Simulation summary

Q: What does DFT (LDA) give for the (110) surface of MgTiIrGa (space group F-43m) (10.9 Å film)?
A: The calculated band gap is 0.00 eV.

Task: estimate the DFT-HSE06 result for the (010) surface of NiWO4 (space group P21/c) (4.7 Å film).
Answer: calculated band gap 4.49 eV
In experiments on bulk NiWO4 (wolframite, P2/c), the band gap is 2.97 eV.

Task: estimate the v2-sregTM result for a rhombohedral Cu<sub>2</sub>NiPd(11-20) slab (space group No. 166) (3.9 Å film).
Answer: calculated band gap 0.00 eV

Q: What does r2SCAN+rVV10 give for tetragonal Bi<sub>3</sub>Sr<sub>4</sub>Li<sub>4</sub>Sb (space group No. 107)?
A: The calculated band gap is 0.96 eV.

Task: estimate the DFT-PBEsol result for the (010) surface of Zr2CoSi2 (space group C2/m) (3.8 Å film).
Answer: calculated band gap 0.00 eV

Task: estimate the DFT-r2SCAN result for rhombohedral Pb<sub>2</sub>O<sub>3</sub> (space group No. 148) (remark: doubtful: it relaxed to a cell whose proportions differ from the given one's by over 8%).
Answer: calculated band gap 2.05 eV

Task: estimate the HSE06+D3(BJ) result for a two-dimensional structure of monoclinic GaInSe<sub>3</sub> (space group No. 11) (3 layers).
Answer: calculated band gap 1.91 eV

Task: estimate the DFT-r2SCAN result for a tetragonal WTi<sub>4</sub>Ge<sub>3</sub>(101) slab (space group No. 140) (6.8 Å film).
Answer: calculated band gap 0.00 eV

Q: What does GW (G0W0@r2SCAN) give for orthorhombic TiSi<sub>2</sub>C<sub>3</sub> (space group No. 44)?
A: The calculated band gap is 1.61 eV.

Q: What does vdW-DF-cx give for tetragonal GaIr<sub>2</sub>Sr<sub>2</sub>Ge (space group No. 99)?
A: The calculated band gap is 0.00 eV.

Task: estimate the HSE12s result for a tetragonal NiSc<sub>2</sub>Mg(110) slab (space group No. 123) (4.5 Å film).
Answer: calculated band gap 0.00 eV

Q: What does DFT-HSE06 give for Ru5Rh (space group P-6m2)?
A: The calculated band gap is 0.00 eV.

Q: What does HSE03 give for the (100) surface of CsSbF4 (space group C2) (15.1 Å film)?
A: The calculated band gap is 5.46 eV.

Task: estimate the DFT-r2SCAN result for a hexagonal AuEuAs(11-20) slab (space group No. 194) (4.4 Å film).
Answer: calculated band gap 0.00 eV
In experiments on bulk AuEuAs (P63/mmc), the band gap is 0 eV (metallic, no gap).

Task: estimate the DFT-PBEsol result for an orthorhombic ordered In<sub>0.2</sub>Ga<sub>0.2</sub>Al<sub>0.6</sub>P(100) slab (space group No. 44) (7.8 Å film).
Answer: calculated band gap 1.16 eV

Task: estimate the DFT-HSE06 result for the (100) surface of Ti4Co (space group I4/m) (3.5 Å film).
Answer: calculated band gap 0.00 eV

Q: What does DFT (LDA) give for the (110) surface of MgNi2Sb (space group Fm-3m) (6.5 Å film)?
A: The calculated band gap is 0.00 eV.

Task: estimate the DFT-HSE06 result for tetragonal InZnHf<sub>2</sub> (space group No. 123).
Answer: calculated band gap 0.00 eV

Q: What does PBEsol+DMFT give for perovskite CrScO<sub>3</sub> (remark: not the ground state)?
A: The calculated band gap is 2.62 eV.

Q: What does DFT-HSE06 give for a monoclinic ordered Ga<sub>0.5</sub>Al<sub>0.5</sub>P<sub>0.5</sub>Sb<sub>0.5</sub>(010) slab (space group No. 8) (6.1 Å film)?
A: The calculated band gap is 1.15 eV.

Q: What does rVV10 give for a two-dimensional structure of monoclinic PdVTe<sub>4</sub> (space group No. 8) (1 layer)?
A: The calculated band gap is 0.00 eV.

Task: estimate the DFT-HSE06 result for NiCu3 (space group P-6m2).
Answer: calculated band gap 0.00 eV
In the lab, Cu0.75Ni0.25 (alloy, Fm-3m) shows a band gap of 0 eV (metallic, no gap).

Q: What does HSE12s give for monoclinic ordered SrCuSi<sub>0.75</sub>Ge<sub>1.25</sub> (space group No. 8)?
A: The calculated band gap is 0.00 eV.

Task: estimate the HSE12 result for the (11-20) surface of Zr3NbC2N2 (space group R-3m) (8.1 Å film).
Answer: calculated band gap 0.00 eV